Simulation summary

Task: estimate the r²SCAN+rVV10 result for CaLaFeSnO6 (space group Pc).
Answer: formation energy -2.68 eV per atom

In experiments on YTiO3 (Pnma), the bulk modulus is 163 GPa (orthorhombic perovskite (GdFeO3 type), 295 K, synchrotron powder XRD in diamond-anvil cell).
Q: What does DFT (r2SCAN) give for perovskite YTiO3 (space group Pnma)?
A: The bulk modulus K is 194 GPa.

Task: estimate the PBEsol+DMFT at 600 K with a fixed double counting, paramagnetic result for CuNiTi (space group I4mm, tetragonal).
Answer: PM-state E<sub>gap</sub> (DMFT) 0.0 eV, DMFT mass enhancement 1.18, Sommerfeld coefficient γ per formula unit from DMFT 3.9 mJ/(mol K²), largest single-axis instantaneous local moment from dynamical mean-field theory 1.62 Bohr magnetons and DMFT long-time local moment along one axis in the paramagnetic state, maximum over sites 0.08 Bohr magnetons

Q: What does DFT (r2SCAN) give for CuO<sub>2</sub>SeSr<sub>2</sub> (space group P4/mmm, tetragonal)?
A: The magnetic moment per atom is 0.00 μB/atom.

Task: estimate the hybrid DFT (HSE06) result for Ag<sub>5</sub>O<sub>32</sub>V<sub>12</sub> (space group Cm, monoclinic).
Answer: calculated electronic band gap 0.00 eV

Task: estimate the DFT (r2SCAN) result for Fe<sub>6</sub>Ga (space group R-3m, rhombohedral).
Answer: maximum atomic magnetic moment μ<sub>max</sub> 2.77 Bohr magnetons, μ<sub>0M</sub> 2.13 T, unsigned degree of spin polarisation at E<sub>F</sub> 22 % and E(lowest non-FM order) − E(FM) 67.6 meV per magnetic atom

Q: What does DFT (r2SCAN) give for NSnTi<sub>3</sub> (space group Pm-3m, cubic)?
A: The density is 6.17 g cm⁻³, the energy above the convex hull of competing phases is 96 meV/atom, the atomization energy per atom is 5.40 eV per atom and the Fermi-level density of states is 0.74 per eV per atom.

Q: What does derived from VASP (r²SCAN) and from the RPA on formation and cohesion (on r²SCAN's orbitals) give for Ti3IrO (space group Cmcm)?
A: The RPA formation energy minus that of the density functional is 0.098 eV per atom.

Task: estimate the G0W0 with the Bethe-Salpeter equation (from r²SCAN) result for ZnWO<sub>4</sub> (zinc tungsten oxide) (space group P2/c, monoclinic).
Answer: calculated E<sub>g</sub>^opt (G0W0+BSE) 4.13 eV, lowest direct exciton energy (G0W0+BSE) 4.13 eV and calculated exciton binding energy included in the optical gap 0.46 eV

Q: What does DFT (r2SCAN) give for CoGa<sub>2</sub>Gd (space group Cmcm, orthorhombic)?
A: The rigidity modulus is 42 GPa and the modulus of elasticity in tension is 108 GPa.

In the lab, O3VY (Pnma) shows an ordered moment of 1.6 μB (distorted perovskite, below 71 K, for V, neutron scattering).
Task: estimate the r²SCAN+rVV10 result for perovskite O<sub>3</sub>VY (space group Pnma, orthorhombic) (remark: the magnetic order is undecided).
Answer: maximum atomic magnetic moment μ<sub>max</sub> 1.50 Bohr magnetons

Q: What does r²SCAN+rVV10 give for a (111)-oriented surface of Ca<sub>2</sub>PbO<sub>4</sub> (dicalcium lead tetraoxide) (space group Pbam, orthorhombic)?
A: The ionization potential (IP) is 5.38 eV.

Q: What does hybrid DFT (HSE06) give for SrGd2O4 (space group Pnma)?
A: The calculated smallest direct gap is 5.07 eV.

Q: What does DFT (r2SCAN) give for Ca5Si2N6 (space group C2/m)?
A: The density is 3.08 g cm⁻³, the energy above the convex hull of competing phases is -30 meV/atom and the atomization energy per atom is 5.08 eV per atom.

Task: estimate the G0W0 with the Bethe-Salpeter equation (from r²SCAN) result for O<sub>8</sub>Sc<sub>2</sub>WZr (space group I-4, tetragonal) (remark: estimated for the indirect exciton, with the direct one at 4.05 eV).
Answer: calculated E<sub>g</sub>^opt (G0W0+BSE) 3.93 eV

Task: estimate the diffusion Monte Carlo on cohesion (with LDA's fixed nodes, against r²SCAN) result for NaCl (common salt).
Answer: cohesive energy correction ΔE<sub>coh</sub> from diffusion quantum Monte Carlo 0.06 eV per atom

In experiments on ZnAs2 (P21/c), the bulk modulus is 56 GPa.
Q: What does DFT (r2SCAN) give for ZnAs<sub>2</sub> (zinc diarsenide) (space group P2<sub>1</sub>/c, monoclinic)?
A: The bulk modulus K is 60 GPa.

Task: estimate the r²SCAN+rVV10 result for La<sub>3</sub>SbSi (space group Pnma, orthorhombic) (remark: the magnetic order is undecided).
Answer: maximum atomic magnetic moment μ<sub>max</sub> 0.17 Bohr magnetons, μ<sub>0M</sub> 0.07 T and unsigned degree of spin polarisation at E<sub>F</sub> 9 %

Experimentally, HfSiO4 (I41/amd) has a volume of 10.73 Å³/atom (diffraction).
Task: estimate the r²SCAN+U result for zircon-type hafnium(IV) silicate.
Answer: volume per atom 10.8 Å³/atom

Task: estimate the DFT (r2SCAN) result for BaSr7MnTi7O24 (space group R3m).
Answer: rigidity modulus 101 GPa and modulus of elasticity in tension 250 GPa

Q: What does DFT (r2SCAN) give for a (10-10)-oriented surface of Ni<sub>3</sub>Ti<sub>2</sub>Zn (space group P-3m1, trigonal)?
A: The work function φ is 4.22 eV.

Task: estimate the DFT (r2SCAN) result for a (10-1)-oriented surface of Ge<sub>2</sub>Ru (space group C2/m, monoclinic).
Answer: work function φ 4.58 eV

Q: What does DFT (r2SCAN) give for a (10-13)-oriented surface of La<sub>3</sub>SSb<sub>2</sub> (space group P-3m1, trigonal)?
A: The work function φ is 2.99 eV.

Q: What does DFT (r2SCAN) give for BaGe2P2 (space group P42mc)?
A: The bulk modulus K is 54 GPa.

Task: estimate the hybrid DFT (HSE06) result for AlCuSeTe (space group Cc, monoclinic).
Answer: calculated electronic band gap 2.22 eV

Q: What does hybrid DFT (HSE06) give for MgHfO3 (space group R-3)?
A: The calculated smallest direct gap is 6.78 eV and the calculated fundamental gap including spin–orbit effects is 6.72 eV.

Q: What does G0W0 from r²SCAN, before the exciton give for C<sub>20</sub>H<sub>19</sub>O<sub>4</sub>NS (space group P1, triclinic)?
A: The calculated G0W0 band gap without excitonic effects is 5.04 eV.

Q: What does the relaxation of a second structure type (r²SCAN+rVV10) give for chalcopyrite AgInSe2 (space group I-42d)?
A: The DFT E<sub>g</sub>(α-NaFeO<sub>2</sub> type) − E<sub>g</sub>(original phase) is -0.37 eV and the ΔV/V<sub>0</sub> (original phase → α-NaFeO<sub>2</sub> type) is -19.7 %.

Experiment gives SnO2 (rutile, P42/mnm) a formation enthalpy of -138.8 kcal/mol.
Q: What does DFT (r2SCAN) give for SnO<sub>2</sub> (tin(IV) oxide) (space group I-42d, tetragonal)?
A: The formation energy is -1.40 eV per atom.

Task: estimate the DFT (r2SCAN) result for Cu<sub>2</sub>LiNdP<sub>2</sub> (space group P-3m1, trigonal).
Answer: formation energy -0.90 eV per atom

Q: What does r²SCAN+U give for PtCrO4 (space group Cmmm)?
A: The calculated electronic band gap is 0.00 eV.

Q: What does DFT (r2SCAN) give for AsMn<sub>3</sub> (space group Cmcm, orthorhombic)?
A: The maximum atomic magnetic moment μ<sub>max</sub> is 4.00 Bohr magnetons, the μ<sub>0M</sub> is 0.00 T and the unsigned degree of spin polarisation at E<sub>F</sub> is 0.00 %.